First-principles data

Calculations on Sb2O3 (No. 164) (3 GPa) with r2SCAN yield an atomic volume of 13.7 Å3/atom. As measured, Sb2O3 (Fd-3m) at ambient pressure has a volume of 17.17 Å³/atom (diffraction).

Calculations on TaNbC2 (P4/mmm) with PBE yield an E_f of -0.65 eV/atom.

Calculations on Ba2Hf2As3Br3 (P-6m2) with PBEsol yield a DOS within ~0.2 eV of E_F of 0.331 states/eV per atom.

Calculations on TaNbO5 (No. 11) with PBEsol (remark: doubtful) yield a directional harmonic mean hole mass ⟨1/m_h*⟩⁻¹ of 2.250 m_0.

With PBEsol, we obtain for Pb3ZrTi2O9 (Pmm2) (+1% biaxial strain in the (001) plane) (remark: doubtful) a directional harmonic mean hole mass ⟨1/m_h*⟩⁻¹ of 0.515 m_0.

With PBEsol, we obtain for half-Heusler YbNiSb ((001)-plane biaxial strain: -1.2%) a theoretical density of 9.750 g/cm³, a mean distance to the closest neighbouring atom of 2.694 Å, a distance from nickel to the closest atom in its first coordination shell of 2.694 Å, a first-shell Ni bond distance (max.) of 2.694 Å and a lattice strain Δd/d_0 of the (001) planes of 0.506 %.

With PET-OMAD-S (machine-learned potential), we obtain for ordered InAs0.25P0.75 (No. 1) (Cm ordering, 42% unlike pairs) an atomic volume of 26.1 Å3/atom.

With PBE+D3(BJ), we obtain for AsF5 (No. 87) (2 GPa) a ΔV/V_0 of -10.71 %.

Calculations on LaYAl2O6 (I-42m) (+3% biaxial strain in the (001) plane) with PBE yield an effective mass of electrons of 0.72 m_0.

Calculations on hexagonal diamond Sn (P63/mmc) with PBE yield a theoretical density of 5.368 g/cm³, a mean distance to the closest neighbouring atom of 2.875 Å, a lattice parameter a of 4.691 Å, a cell length c of 7.708 Å and a Sn-site bond length averaged over the 4 nearest neighbours of 2.879 Å. Experimentally, Sn (white tin (β, body-centred tetragonal), I41/amd) has a density of 7.3 g/cm³.

Calculations on CoTi (No. 221) with PBEsol yield an atomic volume of 12.7 Å3/atom.

With PBE, we obtain for ThCr2Si2-type BaCo2As2 (without spin polarization) an atomic volume of 19.6 Å3/atom.